Q: What does PBEsol give for the (101) face of Fe4Pt5Ni in P4/mmm, No. 123 (d_slab = 10.6 Å)?
A: The magnetic moment per atom is 1.45 μB/atom.

Q: What does HSE06 give for a neutral Ga vacancy defect (v_Ga) (next to 1 In and 3 Te) in a sheet of In2GaTeSe2 (supercell of 36 atoms) (remark: doubtful)?
A: The E_vac − E_CBM is 5.46 eV.

Task: estimate the rev-vdW-DF2 result for Cu substituting for Pd (13-fold site) in Pd3B in Pnma (1 in 24).
Answer: DOS near EF (about ±0.4 eV) 0.387 states/eV per atom

Q: What does BEEF-vdW give for a neutral Au-on-Bi antisite in AuAgBiSe3 in P21/m (24-atom cell)?
A: The DOS near EF (about ±0.4 eV) is 0.454 states/eV per atom.

Task: estimate the HSE06 result for the (010) face of MgCdZnTe3 in Imm2, No. 44 (d_slab = 4.5 Å).
Answer: computed minimum vertical band gap 2.998 eV

In the lab, Ba2BiTaO6 (R-3) shows a band gap of 3.2 eV (film, 40 nm, optical absorption).
Q: What does HSE06 give for a Se atom occupying a Ta lattice site (Se_Ta) in rhombohedral Ba2BiTaO6 (1/4 substitution)?
A: The computed widest band gap in the vicinity of the Fermi level is 2.667 eV and the computed highest occupied to lowest unoccupied eigenvalue gap is 0.000 eV.

Task: estimate the PBEsol result for a free-standing 2D crystal of Y2OBr2.
Answer: WF 4.26 eV

Q: What does LDA give for the (001) face of TaRh2 in Cmcm, No. 63 (d_slab = 5.8 Å)?
A: The DOS near EF (about ±0.2 eV) is 0.887 states/eV per atom.

Task: estimate the r2SCAN result for K2OsO2F4 in C2/m, No. 12.
Answer: ΔHf -2.21 eV/atom

Q: What does PBEsol give for Sr4In2Au6Sn7Ge in I-42m, No. 121?
A: The ΔHf is -0.53 eV/atom.

Task: estimate the HSE06 result for the (010) face of InGeTe3 in P2_1/m, No. 11 (d_slab = 10.6 Å).
Answer: WF 5.21 eV

Q: What does r2SCAN+D3(BJ)-ATM give for a Sb atom occupying a Cd lattice site (Sb_Cd) (site 5 of 5) in Cd5Zn3S6Te2 in R3m, No. 160 (1/15 substitution)?
A: The total spin magnetic moment of the cell is 1 μB and the largest local magnetic moment (spin contribution) is 0.317 μB.

Task: estimate the vdW-DF-cx result for Ta3WIr4 in Pmmm, No. 47.
Answer: DOS near EF (about ±0.4 eV) 0.651 states/eV per atom

Task: estimate the PBEsol result for a slab model of the (100) surface of BaCoNiP2 (approximately 8 Å thick, with Sr on the outermost Ba sites).
Answer: WF 3.95 eV

Q: What does r2SCAN give for Zn2Ga2N2SO in Pm?
A: The ΔHf is -0.80 eV/atom.

Task: estimate the PET-OMAD-S (machine-learned potential) result for neutral interstitial Hf (Hf_i) in Hf2Zr2TaSe10 in P-3m1, No. 164 (45-atom supercell, referenced to the pure elements) (remark: doubtful: it includes the strain energy of another functional's geometry).
Answer: energy of formation -1.12 eV

Task: estimate the r2SCAN result for a neutral Al interstitial in In3Al2NP4 in Cm (30-atom cell, from the pure elements).
Answer: energy of formation 0.92 eV

Q: What does PET-OMat-S (machine-learned potential) give for a neutral Ga vacancy in rhombohedral LaGaO3 in R-3c (30-atom cell, from the pure elements)?
A: The energy of formation is 8.15 eV.

Q: What does PBEsol give for an Al atom occupying a Mo lattice site (Al_Mo) in a sheet of NbMoS4 (doped with 16.7% aluminum, biaxially strained in-plane by +4%)?
A: The WF is 6.13 eV.

Q: What does PET-OMAD-S (machine-learned potential) give for NbAlC in P4/nmm, No. 129?
A: The ΔHf is -0.33 eV/atom.

Task: estimate the OFR2 result for Ru2PtNiAl4 in P4/mmm, No. 123.
Answer: computed energy gap 0.00 eV

Task: estimate the AM05 result for a neutral In vacancy (site 5 of 8) in In8P3As5 in R3m (48-atom cell).
Answer: largest local magnetic moment (spin contribution) 0.143 μB

Task: estimate the PBEsol result for the (11-20) face of RbLiRuF6 in P312, No. 149 (d_slab = 10.6 Å).
Answer: surface energy 0.71 J/m2

Task: estimate the HSE06 result for CdZnS2 in F-43m, No. 216.
Answer: unit-cell parameter a 8.004 Å and c 11.32 Å